We ran r2SCAN+rVV10 on BaHS(BH4) (Cm) and found that its compression modulus is 20 GPa.
We ran DFT (r2SCAN) on MoNbRbO<sub>6</sub> (No. 9) and found that its density ρ is 4.30 g/cm³, its energy above the convex hull of competing phases is -7 meV atom⁻¹ and its cohesive energy (E<sub>coh</sub>) is 5.82 eV/atom.
We ran r2SCAN+rVV10 on high-temperature InLi<sub>3</sub>Br<sub>6</sub> and found that its E<sub>form</sub> is -1.44 eV/atom.
We ran r2SCAN+rVV10 on Ta<sub>7</sub>O<sub>15</sub> (No. 119) and found that its photon-energy span of the optically clear window above the lowest-lying plasmon mode is 1.39 eV, its spectral width of the hyperbolic region is 1.46 eV, its C*<sub>ab</sub> is 53, its lightness in CIE L*a*b* colour space is 69, its a* is 9 and its b* (yellowness/blueness) is 53.
We ran r2SCAN+rVV10 with independent particles and HSE06's gap, where absorption reaches 1 per μm on Cd<sub>2</sub>P<sub>2</sub>Se<sub>6</sub> (No. 148) (remark: by direct transitions alone, 0.62 eV above the indirect gap) and found that its E(α = 1 μm⁻¹) is 2.76 eV.
We ran r2SCAN, of the electrons alone, at long wavelengths on W<sub>2</sub>Na<sub>2</sub>O<sub>7</sub> (No. 64) and found that its refractive index (RI) is 1.758 and its birefringence is 0.200.
We ran r2SCAN+D4 on HfSb2Se5 (P-3m1) and found that its magnetic moment per atom is 0.00 μ_B/atom.
When NbHfYH<sub>3</sub> (No. 129) is calculated with DFT (r2SCAN), the density ρ is 7.87 g/cm³, the energy above the convex hull of competing phases is 54 meV atom⁻¹, the cohesive energy (E<sub>coh</sub>) is 4.48 eV/atom and the DOS at the Fermi level is 0.42 per eV per atom.
When TaNBr (No. 59) is calculated with r2SCAN+rVV10, the density ρ is 7.96 g/cm³, the energy above the convex hull of competing phases is 66 meV atom⁻¹, the cohesive energy (E<sub>coh</sub>) is 6.05 eV/atom and the DOS at the Fermi level is 0.20 per eV per atom.
We ran r2SCAN, from the optical spectrum on MoTaIn<sub>4</sub>S<sub>4</sub> (No. 187) and found that its ħω_p (Drude) is 5.56 eV.
When half-Heusler MnNiSb (F-43m) is calculated with DFT (r2SCAN), the V/N is 17.0 A^3/atom. Measurements on it find a volume of 17.16 Å³/atom (diffraction).
When PbCl2-type BaBrCl is calculated with r2SCAN+rVV10, the V/N is 30.8 A^3/atom.
We ran DD-r2SCANH with spin-orbit coupling on SbSBr (No. 62) and found that its offset of the lowest direct gap above the band gap computed with DD-r²SCANH is 0.15 eV.
We ran r2SCAN+rVV10 on wurtzite SiC and found that its density ρ is 3.23 g/cm³, its energy above the convex hull of competing phases is -319 meV atom⁻¹ and its cohesive energy (E<sub>coh</sub>) is 6.58 eV/atom. Measurements on it find a density of 3.2 g/cm³ (2H wurtzite, single crystal, X-ray density, X-ray diffraction). Measurements on SiC (phase not stated) find a cohesive energy of 1230 kJ/mol (enthalpy of atomization).
When BaLiBr<sub>3</sub> (No. 63) is calculated with r2SCAN+rVV10, the density ρ is 4.49 g/cm³, the energy above the convex hull of competing phases is 22 meV atom⁻¹ and the cohesive energy (E<sub>coh</sub>) is 3.87 eV/atom.
We ran HSE06+D3 on InYRb<sub>2</sub>Cl<sub>6</sub> (No. 14) and found that its V/N is 31.9 A^3/atom.
When δ-HgTi<sub>3</sub> is calculated with DFT (r2SCAN), the density ρ is 7.94 g/cm³, the energy above the convex hull of competing phases is 32 meV atom⁻¹, the cohesive energy (E<sub>coh</sub>) is 3.74 eV/atom and the DOS at the Fermi level is 0.60 per eV per atom.
We ran r2SCAN+rVV10 on MoSeS (No. 156) and found that its V/N is 19.3 A^3/atom.
We ran hybrid DFT (HSE06) on Rb3GeS3 (C2/m) and found that its computed direct gap E<sub>g</sub>^dir is 3.17 eV.
When Pb<sub>2</sub>BaS<sub>3</sub> (No. 44) is calculated with r2SCAN+rVV10, the density ρ is 6.24 g/cm³ and the cohesive energy (E<sub>coh</sub>) is 4.19 eV/atom.
We ran HSE06, of the electrons alone, at long wavelengths on LiBiTi2O6 (R3) and found that its birefringence is 0.191 and its refractive index (RI) is 2.320.
When Sn<sub>7</sub>HfBa<sub>8</sub>O<sub>24</sub> (No. 139) is calculated with DFT (r2SCAN), the V/N is 14.2 A^3/atom.
We ran DFT (r2SCAN) on WMgP<sub>2</sub> (No. 194) and found that its computed electronic band gap is 0.14 eV.
We ran DFT (r2SCAN) on Pd<sub>2</sub>CaSr (No. 225) and found that its spectral width of the hyperbolic region is 0.00 eV, its C*<sub>ab</sub> is 14, its lightness in CIE L*a*b* colour space is 83, its a* is 1, its b* (yellowness/blueness) is 14 and its minimum plasma energy over polarizations is 3.96 eV.